DFT results

Within r2SCAN, Sr3Ni7N4 (space group Immm) is found to have a shear modulus of 43 GPa and a Young's modulus of elasticity of 113 GPa.
Within r2SCAN, boron subphosphide (space group No. 166) is found to have a shear modulus of 203 GPa and a Young's modulus of elasticity of 460 GPa. Measurements on B6P (R-3m) find a shear modulus of 205 GPa (polycrystal, derived from nanoindentation modulus and X-ray bulk modulus) and a Young's modulus of 454 GPa (polycrystal, nanoindentation).
Ti2V2C3 (space group R-3m) was studied in r2SCAN, where its shear modulus equals 152 GPa and its Young's modulus of elasticity equals 377 GPa.
Within r2SCAN+U, Sr2Cu(BO3)2 (space group P21/c) is found to have a shear modulus of 33 GPa and a Young's modulus of elasticity of 88 GPa.
Within r2SCAN, KAlO2 (space group Fd-3m) is found to have a shear modulus of 41 GPa and a Young's modulus of elasticity of 108 GPa.
Within r2SCAN+rVV10, W4Bi2BaO16 (space group No. 15) is found to have a shear modulus of 29 GPa and a Young's modulus of elasticity of 73 GPa.
Within r2SCAN, RaF2 (space group Fm-3m) is found to have a shear modulus of 22.2 GPa and a Young's modulus of elasticity of 59 GPa.
Within r2SCAN+U, Ni2TiO4 (space group Fd-3m) is found to have a shear modulus of 75 GPa and a Young's modulus of elasticity of 199 GPa.
Within r2SCAN+rVV10, norbergite (Mg3SiO4F2) is found to have a shear modulus of 74 GPa and a Young's modulus of elasticity of 186 GPa.
potassium yttrium carbonate (space group No. 15) was studied in r2SCAN, where its shear modulus equals 27 GPa and its Young's modulus of elasticity equals 70 GPa.
Within r2SCAN, V6C5 (space group P3112) is found to have a shear modulus of 186 GPa and a Young's modulus of elasticity of 447 GPa.
ZnEu2Ge3 (space group No. 194) was studied in r2SCAN, where its shear modulus equals 36.3 GPa and its Young's modulus of elasticity equals 89 GPa.
Ir3Ti4 (space group No. 2) was studied in r2SCAN, where its shear modulus equals 82.8 GPa and its Young's modulus of elasticity equals 221 GPa.
Within revTPSS, TiAsTe (space group No. 71) is found to have a shear modulus of 74.8 GPa and a Young's modulus of elasticity of 176 GPa.
Ba4Si3Br2 (space group No. 14) was studied in r2SCAN+rVV10, where its shear modulus equals 18 GPa and its Young's modulus of elasticity equals 45 GPa.
Within r2SCAN, antiperovskite La3AlN (space group Pm-3m) is found to have a shear modulus of 45 GPa and a Young's modulus of elasticity of 112 GPa.